DFT results

At the MACE-MPA-0 (machine-learned potential) level, Sn3Ge8Pb [P3m1] (-0.75% biaxial strain in the (11-20) plane) shows a lowest zone-center optical phonon frequency (negative if imaginary) of 27.33 cm⁻¹.
According to DFT (PBEsol), La4Mg3Ga [R-3m] has a lowest zone-center optical phonon frequency (negative if imaginary) of 65.90 cm⁻¹.
According to hybrid DFT (HSE06), Ag2SnSb [Fm-3m, #225] has a lowest zone-center optical phonon frequency (negative if imaginary) of 67.25 cm⁻¹.
According to r2SCAN+rVV10, HfNbSe2Te2 [P-3m1] has a lowest zone-center optical phonon frequency (negative if imaginary) of 22.53 cm⁻¹.
According to DFT (r2SCAN), ordered Mg0.2Hg0.4Zn0.4Se [Imm2, #44] has a lowest zone-center optical phonon frequency (negative if imaginary) of 10.91 cm⁻¹.
At the DFT (PBEsol) level, ordered ZnSiP0.5Sb1.5 [C2, #5] shows a lowest zone-center optical phonon frequency (negative if imaginary) of 59.49 cm⁻¹.
According to DFT (PBEsol), BaCu2SiS3Se [P1] (on the lattice of BaCu2GeS3Se) has a lowest zone-center optical phonon frequency (negative if imaginary) of 34.87 cm⁻¹.
At the PET-OMat-S (machine-learned potential) level, AgTlSSe [I212121, #24] shows a lowest zone-center optical phonon frequency (negative if imaginary) of 31.28 cm⁻¹, a direction-averaged lattice contribution to the thermal conductivity at 300 K of 1.831 W m⁻¹ K⁻¹ and a mean phonon thermal conductivity κ_ph at 300 K, excluding phonon-isotope scattering of 1.836 W m⁻¹ K⁻¹.
According to DFT (LDA), HfAuIn [F-43m, #216] has a lowest zone-center optical phonon frequency (negative if imaginary) of 145.1 cm⁻¹.
At the hybrid DFT (HSE06) level, ordered Zr2Ge0.5Si0.5 [I422, #97] (biaxially strained by -3% in the (100) plane) shows a lowest zone-center optical phonon frequency (negative if imaginary) of 139.2 cm⁻¹.
According to DFT (PBEsol), LaCuAlSi2 [I-4m2] has a lowest zone-center optical phonon frequency (negative if imaginary) of 87.19 cm⁻¹, a basal-plane resistivity due to electron-phonon scattering at 300 K of 30.18 micro-ohm cm, a phonon-limited electrical resistivity ρ_c at 300 K of 12.82 micro-ohm cm, a λ_ep of 0.417 and an electron mean free path λ (300 K) of 7.012 nm.
According to hybrid DFT (HSE06), YCuOS [R-3m, #166] has a lowest zone-center optical phonon frequency (negative if imaginary) of 88.08 cm⁻¹.
At the DFT (r2SCAN) level, Mg2Cd5STe6 [R3m, #160] (biaxially strained by +2.4% in the (0001) plane) shows a lowest zone-center optical phonon frequency (negative if imaginary) of 18.02 cm⁻¹.
At the GFN1-xTB (tight binding) level, Ga4AlP4As [Imm2] shows a lowest zone-center optical phonon frequency (negative if imaginary) of 59.88 cm⁻¹.
According to DFT (r2SCAN), ordered In0.5Al0.5P [P-4m2, #115] (biaxially strained by +1.5% in the (100) plane) has a lowest zone-center optical phonon frequency (negative if imaginary) of 64.74 cm⁻¹, an average ε_∞ of 8.448 and a static refractive index n(0) averaged over directions of 2.906. When In0.5Al0.5P (alloy, F-43m) is measured, the refractive index is 2.9251 (film, at 1735.21 nm, spectroscopic ellipsometry at 1.735 µm).
According to SevenNet-0 (machine-learned potential), Ba3OS2 [P-3m1] has a lowest zone-center optical phonon frequency (negative if imaginary) of 53.01 cm⁻¹.